[rSCAN] manganese metal in Fm-3m, at 8 GPa (remark: doubtful): mean density of states in a window of roughly ±0.2 eV centred on E_F = 1.346 states/eV per atom, avg. Fermi velocity v_F = 4.244 10⁵ m/s
[LDA] tellurium in Pm-3m, -2% biaxial strain in the (001) plane: V/N = 30.1 Å3/atom; vs experiment: unstrained Te (P3121): volume 34.00 Å³/atom (diffraction)
[PBEsol] Co3O4 in Fd-3m, at 4.5 GPa: max. atomic spin moment m_s = 2.155 Bohr magnetons; vs experiment: Co3O4 (normal spinel, Fd-3m) at ambient pressure: ordered moment 3.02 μB (for Co)
[PBE] GaCsSeTe in Fmmm: ΔH_f = -0.81 eV/atom
[PBEsol] Al₃CuIr in P3m1: mean density of states in a window of roughly ±0.2 eV centred on E_F = 0.200 states/eV per atom
[PBE] ordered ZnS₀.₅Se₀.₅ in P3m1: static dielectric constant = 9.9
[GW (G₀W₀@PBE)] GaAl₂ScO₆ in R3: calculated band gap E_g = 6.68 eV
[LDA] Ti2NbTa2C5 in R3m, -3% uniaxial strain along [1-100]: mean density of states in a window of roughly ±0.2 eV centred on E_F = 0.285 states/eV per atom, E_strain = 15.69 meV per atom, uniaxial stress σ (positive in tension) = -16.36 GPa
[r2SCAN] antiperovskite Sr3NSb in Pm-3m (remark: without LO-TO splitting): highest-frequency Γ mode without LO–TO splitting = 250 1/cm
[PET-OMat-S (machine-learned potential)] Ga₄Fe in Im-3m: Hill-averaged Poisson ratio = 0.281, longitudinal acoustic velocity (polycrystalline average) = 4.797 km s⁻¹, polycrystalline shear wave velocity = 2.645 km s⁻¹, Debye characteristic temperature from elastic data = 339.3 K
[r2SCAN] KScTi2O6 in Amm2: ΔH_f = -3.20 eV/atom
[PBE] GaCuBr₄, 2D sheet: ionization potential = 5.18 eV
[PBE] RuZrSr₂O₆ in P4/mmm, at 4 GPa (remark: doubtful): magnetic moment = 0.19 Bohr magnetons per atom
[r²SCAN+rVV10] PbZnPdRu in P4mm, +1.6% biaxial strain in the (001) plane, other dimensions held: mean density of states in a window of roughly ±0.2 eV centred on E_F = 0.415 states/eV per atom, avg. Fermi velocity v_F = 4.874 10⁵ m/s, E_strain = 8.333 meV per atom, ⟨σ_∥⟩ (tension positive) = 4.960 GPa
[PBEsol] ordered Hf₀.₅Ti₀.₅N in P-6m2: V/N = 10.4 Å3/atom
[r2SCAN] NiAs-type chromium monotelluride, -1% uniaxial strain along [11-20]: magnetic moment = 2.00 Bohr magnetons per atom; vs experiment: unstrained CrTe (P63/mmc): saturation moment per atom 1.2 μB (extrapolated to 0 K)
[PBE] Mg₂B in P4₂/mnm: calculated band gap E_g = 0.00 eV
[SevenNet-l3i5 (machine-learned potential)] SnZrPb₂O₆ in Amm2: V/N = 14.7 Å3/atom
[GFN1-xTB (tight binding)] TiSi₄C₅ in I-4m2: lowest zone-center optical phonon frequency (negative if imaginary) = 137.0 1/cm
[MACE-MPA-0 (machine-learned potential)] Ta3Nb4TiC4 in P3m1 (remark: without LO-TO splitting): highest-frequency Γ mode without LO–TO splitting = 591 1/cm
[PBE+D3(BJ)] HfSSe in P-3m1: calculated band gap E_g = 0.15 eV
[MACE-MPA-0 (machine-learned potential)] Zn₂RuLi in Fm-3m: lowest zone-center optical phonon frequency (negative if imaginary) = 141.3 1/cm
[PBEsol+D3] Mg2HgPAs in P3m1: calculated band gap E_g = 0.00 eV
[HSE06+D3(BJ)] Mg2SiO4 in Fd-3m, -3% biaxial strain in the (001) plane: calculated band gap E_g = 7.15 eV; vs experiment: unstrained Mg2SiO4 (forsterite, Pnma): band gap 8.7 eV (300 K, normal-incidence specular reflectance)